Calculated properties

crystal, space group, case, method, result, experiment
C1 N1 Zr2, "P4/mmm, no. 123", [001] axis strained uniaxially by -3%, DFT-PBEsol, DOS within ~0.2 eV of E_F 0.245 states/eV per atom; ⟨v_F⟩ 8.096 10⁵ m/s; E(ε) − E(0) 19.51 meV per atom; axial stress under uniaxial loading (tensile positive) -17.70 GPa, -
cubic ScF3, -, -, PET-MAD-S 1.6 (machine-learned potential), mean atomic volume 16.4 Å³ per atom, "volume = 16.15 Å³/atom (300 K, diffraction)"
Mn1 O3 Zr1, "R-3, no. 148", "uniaxially strained by +1.6% along [1-100], zero transverse strain", DFT-PBEsol, mean NN distance 2.060 Å; minimum first-shell coordination distance d_min of Zr 2.043 Å; longest Zr–neighbour distance in the first coordination sphere 2.194 Å, -
Cu6Cl5I, Cmmm, -, DFT-PBEsol, D_calc 5.586 g/cm^3; mean NN distance 2.432 Å; a-axis lattice constant 5.233 Å; lattice parameter b 14.98 Å; c 5.197 Å; mean distance between the copper site and the 6 closest atoms 2.572 Å, -
Cl2 In5 P1 S4, "Amm2, no. 38", -, PET-MAD-S 1.6 (machine-learned potential), mean atomic volume 28.3 Å³ per atom, -
Sr2HfZrO6, Pmm2, -, MACE-MPA-0 (machine-learned potential), Hill shear modulus 59.87 GPa; VRH Young's modulus 157.4 GPa; Poisson's ratio ν_H in the Hill approximation 0.315; isotropic aggregate V_P 5.995 km/s; polycrystalline transverse sound velocity 3.116 km/s; θ_D from elastic constants 425.1 K, -
Cl2 N2 Nb1 Sb1, "R3m, no. 160", shear strain of +4.5% between the [1-100] and [0001] directions, PBE+D3(BJ), mean NN distance 2.303 Å; minimum first-shell coordination distance d_min of Nb 2.016 Å; longest Nb–neighbour distance in the first coordination sphere 2.084 Å, -
C2 Nb1 Si1, "P63mc, no. 186", -, optB88-vdW, C33 339.8 GPa; C44 64.34 GPa, -